Calculated properties

Formula	Symmetry	Case	lab value	Functional	Remark	Result
HfTlAlBi2	P-4m2	-	-	revPBE	-	density of states within about 0.2 eV of the Fermi energy 0.686 states/eV per atom
InGaSeTe	R3m	under biaxial strain of -2.4% in the (0001) plane	-	PBE+D3(BJ)	-	perpendicular strain ε⊥ along the (0001) normal 1.649 %
Mg2Zn3O5	Imm2	under biaxial strain of +1% in the (001) plane	-	DFT-PBEsol	doubtful	mh* (harmonic average over directions) 1.294 mₑ
CdSeMoO6	-	sheet	-	WC	-	calculated bandgap 2.87 eV
MnB2	P6/mmm	-	volume = 7.93 Å³/atom (diffraction)	CHGNet 0.3.0 (machine-learned potential)	not the ground state	V/N 7.5 A^3/atom
3R-MoSe2	-	under biaxial strain of +0.75% in the (0001) plane	MoSe2 (2H, P63/mmc): highest zone-centre phonon = 353 cm⁻¹ (few layers, film, 2 layers, 300 K, confocal Raman)	rev-vdW-DF2	without LO-TO splitting	highest Γ-point phonon frequency 336 cm⁻¹
Al2CS	P3m1	-	-	LDA (VWN)	-	mh* (harmonic average over directions) 0.539 mₑ
V3NiAl2C	Fd-3m	-	-	DFT-PBE	-	formation energy from the elements -0.50 eV per atom
PbTi2SnO6	P4/mmm	pressurized to 1.5 GPa	-	DFT-r2SCAN	-	calculated bandgap 1.48 eV
W3S5Se	-	ultrathin sheet, ε = +2.25% along the shortest lattice translation, zero transverse strain	-	DFT-r2SCAN	-	energy relative to the unstrained structure 6.529 meV/atom; uniaxial stress (tension positive) 3.130 N/m
Pb2Mg3S4Se	Imm2	-	-	DFT-PBEsol	-	formation energy from the elements -0.91 eV per atom
C1b MnPtSn	-	pressurized to 6 GPa	-	DFT-PBE	-	calculated bandgap 0.00 eV